Nb in Im-3m, +1.5% uniaxial strain along [001] by HSE → computed VBM–CBM gap 0.00 eV; vs measured: unstrained Nb (Im-3m): band gap 0 eV (a metal, no gap)
Zr5Cd in Cmmm by GGA-PBEsol → E_form -0.06 eV/atom
Ag3TaS3Te in R3m, No. 160 by BEEF-vdW → frequency of the lowest Γ-point optical mode (negative values denote imaginary frequencies) 32.70 cm⁻¹
ordered Ga0.5Al0.5N in P3m1, No. 156, under 9 GPa by HSE06@PBE → computed direct band gap 4.588 eV
Ga3BAsBi3 in Cm, No. 8 by GGA-PBEsol → bulk modulus B 54 GPa
WTaAl10 in P312, No. 149 by GGA-PBEsol → bulk modulus B 125 GPa
Bi3GaO in Pm-3m by LDA → E_form -0.15 eV/atom
K2AgLiTeSe in I212121, No. 24 by LDA → E_form -0.97 eV/atom
ScPt2In in P63/mmc by GGA-PBEsol → atomic volume 18.3 Å^3/atom
Sc2Ag3 in I4/mmm, No. 139 by HSE → E_form -0.29 eV/atom
AgZn2InO4 in I-42m, No. 121 by r²SCAN → lattice constant a 4.758 Å, unit-cell parameter c 9.728 Å, calculated density 6.296 g cm⁻³, average nearest-neighbor distance 2.033 Å, d_min(In–first shell) 2.067 Å, maximum distance from In to its first-shell neighbors 2.067 Å
KCuSe in Cmcm, No. 63 by r2SCAN+SOC → atomic volume 27.7 Å^3/atom; vs measured: KCuSe (P63/mmc): volume 24.06 Å³/atom (diffraction)